First-principles data

With MACE-MPA-0 (machine-learned potential), we obtain for Fe<sub>2</sub>PtCo in Pmmm a heat of formation of -0.10 eV atom⁻¹.
Calculations on LaZrNO<sub>2</sub> in Pmma with DFT (r2SCAN) yield a heat of formation of -2.92 eV atom⁻¹.
As measured, unstrained PtSe2 (P-3m1) has a volume of 20.18 Å³/atom (diffraction). Calculations on 1T-PtSe2 in P-3m1 (-2% uniaxial strain along [0001]) with rev-vdW-DF2 yield a mean atomic volume of 20.8 Å^3/atom.
Calculations on W3MoGeSi7 in Cm (+3.6% biaxial strain in the (001) plane, other dimensions held) with DFT (r2SCAN) yield a calculated band gap of 0.00 eV.
Calculations on WHf<sub>3</sub>O<sub>8</sub> in Cmmm (lattice parameters set to WTi<sub>3</sub>O<sub>8</sub> values) with RPBE (remark: doubtful: the average over energy may be far from the value at the Fermi level itself, and can even change the other way) yield a N(E) within ~0.4 eV of E<sub>F</sub> of 0.428 states/eV per atom.
With DFT (PBEsol), we obtain for HfTi2N3 in P-3m1 (-0.5% uniaxial strain along [0001]) a mean transverse strain ε<sub>trans</sub> of 0.149 %.
With hybrid DFT (HSE06), we obtain for Na6PbWO8 in P2 a calculated minimum direct band gap of 3.243 eV.
With DFT (PBEsol), we obtain for ScAl<sub>3</sub>C<sub>3</sub> in P-6m2 a B<sub>0</sub> of 130 GPa.
With DFT (PBE), we obtain for NaLaRu<sub>2</sub>O<sub>6</sub> in Amm2 a net magnetic moment μ of 0.14 μ_B/atom.
Calculations on Hf<sub>5</sub>ZrN<sub>6</sub> in P2/m ((001) plane strained biaxially by +1%) with PET-OMat-S (machine-learned potential) yield a mean atomic volume of 11.9 Å^3/atom.
Calculations on Sr<sub>2</sub>HfFeO<sub>6</sub> in P4/mmm (lattice parameters set to Sr<sub>2</sub>RuFeO<sub>6</sub> values) with DFT (PBEsol) yield a N(E) within ~0.2 eV of E<sub>F</sub> of 0.301 states/eV per atom, a spin polarization near the Fermi level of -86.09 % and a maximum spin magnetic moment on a single atom of 2.240 μB.
With DFT (PBE), we obtain for MnFe<sub>2</sub> in P-3m1 ((10-10) in-plane biaxial strain of +1.5%, no out-of-plane cell relaxation) a net magnetic moment μ of 1.75 μ_B/atom.
Calculations on ordered Hf<sub>0.5</sub>Zr<sub>0.5</sub>SSe in C2 with HSEsol yield a calculated band gap of 2.33 eV.
Calculations on Al<sub>3</sub>Fe in Pm-3m ((110) plane strained biaxially by -3.6%) with rev-vdW-DF2 (remark: doubtful) yield a mean atomic volume of 13.0 Å^3/atom.
With SevenNet-0 (machine-learned potential), we obtain for MnFeTi4O8 in F-43m (-1% biaxial strain in the (001) plane) a mean atomic volume of 11.3 Å^3/atom.
Calculations on Ca<sub>3</sub>CTe in Pm-3m (uniaxial ε_[001] = -2.25%, ε<sub>⊥</sub> = 0) with PET-MAD-S 1.6 (machine-learned potential) (remark: without LO-TO splitting) yield a highest phonon wavenumber at q = 0 (without LO–TO splitting) of 416 cm-1.